DFT results

Mn<sub>2</sub>P (dimanganese phosphide) (I4/mcm)
functional: optB86b-vdW
V/N: 11 Å³ per atom
experiment: Mn2P (P-62m): volume 12.26 Å³/atom (diffraction)